Simulation summary

Co3Pd4Ni (Pmm2), +1% uniaxial strain along [010] / EAM (force field) / strain energy: 0.733 meV per atom / uniaxial stress (+ tensile, − compressive): 1.787 GPa
C14 TiCr2 (P63/mmc) / hybrid DFT (HSE06) / calculated energy band gap: 0.00 eV
ZrGeO4 (I-4m2) / rigid-ion Morse (force field) (remark: doubtful: it relaxed to a cell whose proportions differ from the given one's by over 8%) / polycrystalline shear modulus in the Voigt-Reuss-Hill approximation: 82.69 GPa / Young's modulus (Voigt–Reuss–Hill average): 220.1 GPa / c11: 437.3 GPa / c12: 125.3 GPa / c13: 143.6 GPa / c33: 285.5 GPa
RbPbBr3 (R-3c) / hybrid DFT (HSE06) / calculated direct band gap: 2.848 eV / directionally averaged hole effective mass (harmonic mean): 0.268 m0
LuNbN2 (P63/mmc) / DFT (r2SCAN) / directionally averaged hole effective mass (harmonic mean): 0.071 m0 / polycrystalline shear modulus in the Voigt-Reuss-Hill approximation: 185.4 GPa / Young's modulus (Voigt–Reuss–Hill average): 449.5 GPa / c11: 495.4 GPa / c12: 145.9 GPa
Ba2InO4 (I4/mmm) / DFT (r2SCAN) / D(E) averaged from about 0.2 eV below to about 0.2 eV above E_F: 1.020 states/eV per atom
C4Cl3CoO4Ge (R3), at 1 GPa / rVV10 (remark: doubtful) / directionally averaged hole effective mass (harmonic mean): 6.463 m0
In4As3Sb (P-4m2) / DFT (PBEsol) / polycrystalline shear modulus in the Voigt-Reuss-Hill approximation: 24.35 GPa / Young's modulus (Voigt–Reuss–Hill average): 63.35 GPa / c11: 90.22 GPa / c12: 27.15 GPa / c13: 42.32 GPa / c33: 73.95 GPa
CdSnS2 (Amm2) / rVV10 / D(E) averaged from about 0.2 eV below to about 0.2 eV above E_F: 0.202 states/eV per atom / mean magnitude of the group velocity on the Fermi surface: 4.027 10⁵ m/s
Fe3GaN (Cmcm) / HSE12s (remark: doubtful: it relaxed to a cell whose proportions differ from the given one's by over 8%) / calculated energy band gap: 0.00 eV
AlAs (Cmcm) / vdW-DF2 (remark: doubtful) / D(E) averaged from about 0.2 eV below to about 0.2 eV above E_F: 0.547 states/eV per atom / mean magnitude of the group velocity on the Fermi surface: 5.028 10⁵ m/s
rhombohedral Bi2Se3 (R-3m), +1% uniaxial strain along [11-20] / PET-OMat-S+D3(BJ) (machine-learned potential) / V/N: 28.4 Å³/atom [expt.: unstrained Bi2Se3 (R-3m): volume = 28.38 Å³/atom (diffraction)]
SrAg2S2 (C2/c) / DFT (r2SCAN) / directionally averaged hole effective mass (harmonic mean): 0.901 m0
BaCu2Se2 (Pnma) / GW (G0W0 from r²SCAN) / calculated energy band gap: 1.11 eV [expt.: band gap = 1.63 eV (diffuse reflectance)]
VMnFeIn (F-43m) / DFT (r2SCAN) (remark: doubtful) / V/N: 15.4 Å³/atom
Hf6ScGaN (P3m1) / hybrid DFT (HSE06) / calculated energy band gap: 0.00 eV
Ta6IrRh (Pm-3) / MACE-MPA-0 (machine-learned potential) / longitudinal acoustic velocity (polycrystalline average): 5.012 km s⁻¹ / polycrystalline transverse sound velocity: 2.329 km s⁻¹ / Debye temperature from elastic constants: 303.9 K
C5H12Cl2N4OZn (P-1), at 1.5 GPa / DFT (LDA) / directionally averaged hole effective mass (harmonic mean): 3.155 m0
CeIn2 (Cmmm) / hybrid DFT (HSE06) / V/N: 27.3 Å³/atom
Sc2InSe (R-3m) / DFT (r2SCAN) / V/N: 22.5 Å³/atom
DyRu2BP (Cmcm) / hybrid DFT (HSE06) / D(E) averaged from about 0.2 eV below to about 0.2 eV above E_F: 0.342 states/eV per atom / spin polarization P close to the Fermi level: -1.71 % / max. atomic spin moment m_s: 5.016 Bohr magnetons
In4NAsSb2 (P3m1) / hybrid DFT (HSE06) / calculated energy band gap: 0.00 eV
Rb3AlF6 (I4/mmm), on the lattice of Cs3AlF6 / DFT (LDA) / calculated direct band gap: 4.617 eV
YFe2Ge2 (I4/mmm), on the lattice of YPt2Ge2 / DFT (r2SCAN) / net magnetization: 1.06 Bohr magnetons per atom
CdZn3S3Se (Pmm2) / hybrid DFT (HSE06) (remark: doubtful: it includes the strain energy of another functional's geometry) / formation energy per atom: -0.86 eV atom⁻¹
Ag4CuNiSn2 (Pm), -0.5% uniaxial strain along [100] / PET-OMat-S (machine-learned potential) / strain energy: 0.041 meV per atom / uniaxial stress (+ tensile, − compressive): -0.157 GPa
Hg3Zn4Te7 (Cm) / hybrid DFT (HSE06) / compression modulus: 44 GPa
Ta3HgN (Cmcm) / DFT (r2SCAN) / formation energy per atom: -0.41 eV atom⁻¹
CoRh4Ni2Cu (P4mm) / hybrid DFT (HSE06) / D(E) averaged from about 0.2 eV below to about 0.2 eV above E_F: 0.586 states/eV per atom / spin polarization P close to the Fermi level: -51.76 % / max. atomic spin moment m_s: 2.335 Bohr magnetons
MnFe3 (P63/mmc) / MEAM (force field) / min. optical phonon freq. at Γ (imag. as negative): 100.1 cm^-1
YVIr2Sb2 (Pmn21) / DFT (PBEsol) / formation energy per atom: -0.63 eV atom⁻¹
C10H24N2NiO6 (C2), at 2 GPa / r²SCAN+rVV10 / min. optical phonon freq. at Γ (imag. as negative): -55.41 cm^-1